r2SCAN+rVV10 predicts that a (001) slab of monoclinic Ti5Bi (P21/m) has a work function φ of 4.0 eV.
r2SCAN gives Sc3MnC3 (Cmcm) a formation enthalpy of -0.5 eV/atom.
the study of a defect (r2SCAN+rVV10, against HSE06's band edges) gives Ti on Cd's site in Cd3Te2S (P3m1) a defect formation energy at mid-gap under the most favorable growth conditions of 1.36 eV.
r2SCAN+rVV10 predicts that Zn2Sn2Sb3As (C2) has a theoretical density of 5.69 g cm⁻³, a signed distance to the hull of all other phases (positive above) of 11 meV per atom and a cohesive energy per atom of 2.81 eV/atom.
r2SCAN predicts that orthorhombic CeCuSi2 (Cmcm) has a theoretical density of 5.99 g cm⁻³, a signed distance to the hull of all other phases (positive above) of 23 meV per atom, a cohesive energy per atom of 4.92 eV/atom and a DOS at E_F of 0.40 per eV per atom.
PBEsol predicts that interstitial N in SrNb8O14 (Pbam) (remark: may include the filling of a band) has a binding energy of a single interstitial N atom of 0.12 eV.
r2SCAN (on a learned potential's structures, which DFT didn't relax again where its forces were small, with any size correction from that potential's own relaxations) gives Ba3MgTa2O9 (P-3m1) a 3D O vacancy migration barrier of 1.85 eV.
an optimally tuned hybrid with spin-orbit coupling predicts that monoclinic Ag2In2Te3S (C2) has a calculated electronic band gap of 1.1 eV.
r2SCAN gives monoclinic CsMo3O9 (C2/m) a formation enthalpy of -2.2 eV/atom.
r2SCAN gives a (10-11) slab of hexagonal HfTi2 (P6/mmm) a H adsorption energy (r2SCAN) of -1.23 eV, a S adsorption energy (r2SCAN) of -3.79 eV and a r2SCAN adsorption energy of H relative to that of S of 2.57 eV.
r2SCAN gives a (001) slab of orthorhombic ZrTi2O (Cmmm) a surface energy σ of 2.4 J/m².
r2SCAN+rVV10 gives tetragonal In2GaP3 (I-4m2) a calculated electronic band gap of 1.2 eV.
r2SCAN gives Ti15WSi16 (Cm) a formation enthalpy of -0.7 eV/atom.
r2SCAN gives a (010) slab of orthorhombic TaW3 (Immm) a work function φ of 4.8 eV.
r2SCAN gives BaSr7Mn4Ge8O4S24 (Cm) a shear modulus of 20 GPa and an E of 52 GPa.
r2SCAN predicts that a (100) slab of cubic Nb4Fe2N (Fd-3m) has a work function φ of 3.4 eV.
r2SCAN+rVV10 gives Bi3SiS6 (Cmc21) an incompressibility of 50 GPa.
r2SCAN gives hexagonal Ni6Si2B (P-62m) an incompressibility of 235 GPa.
LDA predicts that orthorhombic SrAu2 (Imma) has a shear modulus of 24 GPa and an E of 65 GPa.
r2SCAN predicts that the (101) surface of La3In4Ge (I4/mcm) (remark: on (101), with the saddle 0.11 eV below the gas) has an activation barrier E_a for dissociative adsorption of NH3(g) calculated with the r2SCAN functional of 0.00 eV.
r2SCAN predicts that the (11-20) surface of Ba4PtO6 (R-3c) has a VBM depth below vacuum of 2.7 eV.
HSE06+D3 predicts that monoclinic Bi2WO6 (bismuth tungstate) (C2/m) has a magnetic moment of 0.0 Bohr magnetons per atom.
r2SCAN+rVV10 gives TlNb12Te16 (P-3) a magnetic moment of 0.0 Bohr magnetons per atom.
r2SCAN predicts that a (102) slab of defect chalcopyrite mercury thiogallate has a surface energy σ of 0.5 J/m².
r2SCAN predicts that a (001) slab of orthorhombic HfPd (Cmcm) has a work function φ of 4.1 eV.
r2SCAN predicts that a neutral missing oxygen atom in tetragonal Sr3Ga2O6 (I4/mmm) has a change in net spin moment caused by a single vacancy of 0.00 Bohr magnetons.
r2SCAN predicts that HoGa3 (P63/mmc) has an incompressibility of 79 GPa.
r2SCAN gives orthorhombic HfGa (Pnma) a V/N of 18 A^3/atom. In the lab, HfGa (Pbcm) shows a volume of 18.35 Å³/atom (diffraction).
r2SCAN gives cubic Sr3AlO (Pm-3m) a theoretical density of 3.67 g cm⁻³, a signed distance to the hull of all other phases (positive above) of 20 meV per atom, a cohesive energy per atom of 3.64 eV/atom and a DOS at E_F of 0.38 per eV per atom.
HSE06 gives monoclinic SrTi(AsO4)2 (C2/m) a magnetic moment of 0.0 Bohr magnetons per atom.
r2SCAN+rVV10 predicts that orthorhombic LaAg2Bi2 (Cmcm) has a formation enthalpy of -0.5 eV/atom.
r2SCAN+U gives monoclinic CuZn7Ni8O16 (C2/m) a largest atom-resolved magnetic moment of 1.69 Bohr magnetons and a magnetisation μ_0M of 0.00 T.